Within r2SCAN, hexagonal CuV3N2 in P-6m2, #187 is found to have an average volume per atom of 10.1 Å³/atom. Within r2SCAN+D4, monoclinic V2Mo3Te10 in C2/m, #12 is found to have an average volume per atom of 25.8 Å³/atom. orthorhombic AcNiRu in Imma, #74 was studied in r2SCAN, where its average volume per atom equals 18.9 Å³/atom. Within r2SCAN, trigonal V3AuC2 in P-3m1, #164 (no spin) is found to have an average volume per atom of 11.3 Å³/atom. cubic ScCu4Cd in F-43m, #216 was studied in r2SCAN, where its average volume per atom equals 14.2 Å³/atom. Within r2SCAN+rVV10, trigonal SrTh2SiBiSb in P3m1, #156 is found to have an average volume per atom of 32.6 Å³/atom. monoclinic BiAl3Te6 in C2/m, #12 was studied in r2SCAN+rVV10, where its average volume per atom equals 33.1 Å³/atom. Within HSE06, Gd2O3 in Pbca is found to have an average volume per atom of 14.7 Å³/atom. Measurements on Gd2O3 (Ia-3) find a volume of 15.70 Å³/atom (diffraction). Within r2SCAN, Hf9Zr12N22 in P-3m1 is found to have an average volume per atom of 12.0 Å³/atom. Fe2Ir3 in R-3m was studied in r2SCAN, where its average volume per atom equals 13.5 Å³/atom. monoclinic Ba2PdAs in P21/m, #11 was studied in r2SCAN, where its average volume per atom equals 32.3 Å³/atom. tetragonal rubidium trifluorocadmate was studied in r2SCAN, where its average volume per atom equals 17.1 Å³/atom.